Simulation summary

We ran DFT (r2SCAN) on YRu2B2C in I4/mmm and found that its volumetric mass density is 7.29 g cm⁻³, its formation energy ΔEcp relative to the most competing phases is 144 meV/atom, its cohesion energy is 6.49 eV atom⁻¹ and its electronic density of states at the Fermi level N(EF) is 0.72 per eV per atom. When K2TeCl6 (phase not stated) is measured, the density is 2.68 g/cm³. When cubic K2TeCl6 in Fm-3m is calculated with r²SCAN+rVV10, the volumetric mass density is 2.75 g cm⁻³, the formation energy ΔEcp relative to the most competing phases is 15 meV/atom and the cohesion energy is 2.87 eV atom⁻¹. When Sr3Mn4Hg2P6 in C2/m is calculated with hybrid DFT (HSE06), the calculated smallest direct gap is 0.87 eV. When Tl2PoBr6 in Fm-3m, no. 225 is calculated with hybrid DFT (HSE06), the calculated smallest direct gap is 3.24 eV. We ran a learned potential, at 300 K with vibrations, on a structure that the potential relaxed and DFT didn't on MgRh5Hg2B2 in P4/mbm, no. 127 and found that its MLIP atomic volume at 300 K with phonon contributions is 13.56 A^3/atom. We ran DFT (r2SCAN) on SrAu3Ge in P4/nmm and found that its magnetic moment per atom is 0.00 Bohr magnetons per atom. When PtCuSn2 in P-3m1, no. 164 is calculated with DFT-PBEsol, the ρ(300 K) is 9.3 μΩ-cm. In the lab, ZnGeP2 (I-42d) shows a hole mass of 0.5 m_e (chalcopyrite). We ran r²SCAN+rVV10 on chalcopyrite ZnGeP2 and found that its effective hole mass mh* along the direction of largest mass is 0.40 m0, its splitting between the top two valence bands at the VBM is 0.08 eV, its smallest vertical gap to the next band up among states near the conduction band edge is 0.00 eV, its minimum VB1–VB2 splitting over states near the VBM is 0.00 eV and its limited electron DOS mass is 1.08 m0. When K3TlF4 in Pm-3m, no. 221 is calculated with DFT (r2SCAN), the electron band mass is 0.75 m0. As measured, NbS2Cl2 (C2/m) has a volume of 21.75 Å³/atom (diffraction). We ran vdW-DF3-opt2 on NbS2Cl2 in C2/m, no. 12 and found that its volume is 21.3 A^3/atom. When TlAg2AlSe4 in I-4, no. 82 is calculated with r²SCAN+rVV10, the volume is 26.4 A^3/atom. We ran DFT (r2SCAN) on IrB in Cmcm, no. 63 and found that its volumetric mass density is 14.66 g cm⁻³, its cohesion energy is 6.92 eV atom⁻¹ and its electronic density of states at the Fermi level N(EF) is 0.11 per eV per atom.